Simulation summary

When Si₇C [P4̄3m] is calculated with LAK (remark: doubtful: so small a gap may close between the k-points), the calculated band gap is 0.06 eV.
When NiIn₄ [I4/mmm] is calculated with DFT (PBEsol), the formation energy is -0.01 eV/atom.
When Tl₁₂NFBr₈ [P4/m] (shear strain of +4.5% between the [001] and [100] directions) is calculated with PW91, the calculated band gap is 1.06 eV.
We ran DFT (PBEsol) on TiOF [R3̄m] and found that its density is 4.653 g/cm³, its mean distance to the nearest neighbour is 2.085 Å, its lattice constant a is 3.441 Å and its mean distance from the Ti site to its 8 nearest neighbours is 2.137 Å. Measurements on TiOF (rutile, P42/mnm) find a density of 4.22 g/cm³ (X-ray density, X-ray cell).
We ran DFT (LDA) on LaNbO₄ [P4̄m2] and found that its calculated band gap is 1.29 eV. As measured, LaNbO4 (monoclinic fergusonite, C2/c) has a band gap of 4.35 eV (powder, UV-vis diffuse reflectance).
When Ti5Cr2N7 [C2/m] (C2/m order with 38% unlike pairs) is calculated with revPBE (remark: doubtful: it includes the strain energy of another functional's geometry), the formation energy is -1.19 eV/atom.
When SrPbTi₂O₆ [Amm2] is calculated with revPBE, the volume is 13.0 Å³/atom.
We ran DFT (LDA) on In4C2Ge [R3m] and found that its density of states within about 0.2 eV of the Fermi level is 0.307 states/eV per atom.
We ran hybrid DFT (HSE06) on cubic BaTiO₃ and found that its calculated smallest direct gap is 3.138 eV. As measured, it has a band gap of 3.41 eV (thermal gap from high-temperature equilibrium conductivity (above 600 C), conductivity minimum vs PO2).
We ran DFT (PBEsol) on InGe [F4̄3m] (pressure: 4 GPa) and found that its density of states within about 0.2 eV of the Fermi level is 0.605 states/eV per atom, its mean Fermi velocity is 7.621 10⁵ m/s, its elastic constant C11 is 57.96 GPa, its elastic constant C12 is 68.16 GPa and its elastic constant C44 is -7.77 GPa.
When ordered W₀.₅Mo₀.₅Te₂ [P3̄m1] is calculated with rev-vdW-DF2, the volume is 25.4 Å³/atom.
We ran rev-vdW-DF2 on WReTe4 [P-6m2] (at 4.5 GPa) and found that its lattice constant a is 3.484 Å, its lattice constant c is 13.28 Å, its density is 10.47 g/cm³, its mean distance to the nearest neighbour is 2.702 Å, its shortest distance from W to its first shell of neighbours is 2.719 Å and its longest distance from W to its first shell of neighbours is 2.719 Å.
When BN [F4̄3m] is calculated with DFT (LDA), the calculated smallest direct gap is 8.704 eV. Experimentally, BN (hexagonal (h-BN), P63/mmc) has a smallest direct gap of 6.45 eV (film, doped, 300 K, photocurrent excitation spectroscopy).
We ran PBE+D3 on ordered Hg₀.₅Cd₀.₅Se [P3m1] (remark: without LO-TO splitting) and found that its highest zone-center phonon frequency is 195 cm-1.
When fcc Ir [Fm-3m] is calculated with GFN1-xTB (tight binding), the shear modulus (Hill average) is 108.6 GPa, the Young's modulus (Hill average) is 278.3 GPa, the elastic constant C11 is 350.4 GPa, the elastic constant C12 is 142.9 GPa, the elastic constant C44 is 111.9 GPa and the Poisson's ratio (Hill average) is 0.281. Measurements on Ir (Fm-3m) find a shear modulus of 214 GPa, a Young's modulus of 530 GPa (fcc, 298 K, annealed), a C11 of 580 GPa (single crystal, 300 K), a C12 of 242 GPa (single crystal, 300 K), a C44 of 256 GPa (single crystal, 300 K) and a Poisson's ratio of 0.26 (fcc, 298 K, annealed).
When MnPtNi₆ [P4/mmm] is calculated with DFT (PBEsol), the density of states within about 0.2 eV of the Fermi level is 1.564 states/eV per atom, the spin polarisation near the Fermi level is -32.09 % and the largest spin moment on one atom is 3.097 μB.